* ZnSiN2 (P3m1): mBJ calculated energy band gap 1.20 eV
* GaInZr2N4 (Cmmm), in the unit cell of ScInZr2N4: WC calculated energy band gap 0.00 eV
* half-Heusler TaFeSb, -1% (001) biaxial strain: HSE (remark: doubtful: the differences between the cells may be largely numerical noise or rounding) calculated energy band gap 1.56 eV; vs experimental value: unstrained TaFeSb (F-43m): band gap 0.53 eV (room-temperature FTIR reflectance)
* BiSbSe3 (C2/m): HSE calculated energy band gap 0.96 eV